{"compound": "TiCo2Be", "space_group": "Fm-3m", "method": "DFT (PBE)", "volume [Å^3/atom]": 10.9}
{"compound": "ZrCr2N3", "space_group": "I4/mmm", "method": "DFT (PBE)", "remark": "not the ground state", "volume [Å^3/atom]": 10.3}
{"compound": "BaCO3", "space_group": "R32", "method": "DFT (PBE)", "volume [Å^3/atom]": 18.0, "experiment": "BaCO3 (Pnma): volume = 15.23 Å³/atom (diffraction)"}
{"compound": "B2 MnNi", "space_group": "Pm-3m", "method": "RPBE", "volume [Å^3/atom]": 12.8, "experiment": "volume = 13.23 Å³/atom (diffraction)"}
{"compound": "MoReS4", "space_group": "R3m", "method": "r²SCAN+D3(BJ)", "volume [Å^3/atom]": 18.0}
{"compound": "Li3AgH8N4", "space_group": "I-4", "system": "-1.5% biaxial strain in the (001) plane", "method": "AM05", "volume [Å^3/atom]": 8.4}
{"compound": "SnPdRhMn", "space_group": "F-43m", "system": "at 15 GPa", "method": "WC", "volume [Å^3/atom]": 14.5}
{"compound": "Cu3VTi2", "space_group": "P3m1", "system": "at 6 GPa", "method": "AM05", "volume [Å^3/atom]": 12.7}
{"compound": "RhNi2", "space_group": "P-3m1", "method": "PET-OMat-S (machine-learned potential)", "volume [Å^3/atom]": 12.1}
{"compound": "SnGe3O8", "space_group": "C2/m", "system": "-0.5% uniaxial strain along [001]", "method": "DFT (LDA)", "volume [Å^3/atom]": 9.8}
{"compound": "CuH", "space_group": "P63mc", "system": "-2% biaxial strain in the (10-10) plane", "method": "DFT (PBE)", "volume [Å^3/atom]": 7.8, "experiment": "unstrained CuH (P63mc): volume = 8.36 Å³/atom (diffraction)"}
{"compound": "PbAl2SrO6", "space_group": "P4/mmm", "method": "DFT (r2SCAN)", "volume [Å^3/atom]": 10.7}
{"compound": "TiNbCu4", "space_group": "F-43m", "method": "MACE-MPA-0 (machine-learned potential)", "volume [Å^3/atom]": 13.9}
{"compound": "Mn3C", "space_group": "Pnma", "method": "DFT (PBEsol)", "volume [Å^3/atom]": 8.8}
{"compound": "Cu2ThGe2", "space_group": "I4/mmm", "method": "PET-OMat-S (machine-learned potential)", "volume [Å^3/atom]": 17.8}
{"compound": "LiTi3O4", "space_group": "Cmmm", "system": "at 15 GPa", "method": "SevenNet-0 (machine-learned potential)", "remark": "doubtful: it relaxed to a cell whose proportions differ from the given one's by over 8%", "volume [Å^3/atom]": 8.4}
{"compound": "GaInAs2", "space_group": "P3m1", "system": "-1.6% biaxial strain in the (0001) plane", "method": "GFN1-xTB (tight binding)", "volume [Å^3/atom]": 24.7}
{"compound": "In4Ni2Ho5", "space_group": "Pbam", "method": "DFT (PBE)", "volume [Å^3/atom]": 23.2}
{"compound": "ReSSe", "space_group": "P-3m1", "method": "PBE+D3(BJ)", "volume [Å^3/atom]": 17.8}
{"compound": "MoReSe3Te", "space_group": "P3m1", "system": "at 6 GPa", "method": "rev-vdW-DF2", "volume [Å^3/atom]": 19.6}
{"compound": "MnCs2Te2", "space_group": "Ibam", "system": "-4.5% uniaxial strain along [010]", "method": "MACE-MPA-0 (machine-learned potential)", "volume [Å^3/atom]": 43.7, "experiment": "unstrained MnCs2Te2 (Ibam): volume = 43.20 Å³/atom (diffraction)"}
{"compound": "Sc2O3", "space_group": "R-3c", "system": "+1% uniaxial strain along [0001]", "method": "DFT (PBEsol)", "volume [Å^3/atom]": 11.6, "experiment": "unstrained Sc2O3 (Ia-3): volume = 11.80 Å³/atom (diffraction)"}
{"compound": "rhombohedral TiBaO3", "system": "+2% biaxial strain in the (0001) plane", "method": "DFT (PBEsol)", "volume [Å^3/atom]": 13.2, "experiment": "unstrained TiBaO3 (R3m): volume = 12.84 Å³/atom (diffraction)"}
{"compound": "AlSb", "space_group": "F-43m", "method": "PBE+D3+SOC", "volume [Å^3/atom]": 29.9, "experiment": "volume = 28.86 Å³/atom (diffraction)"}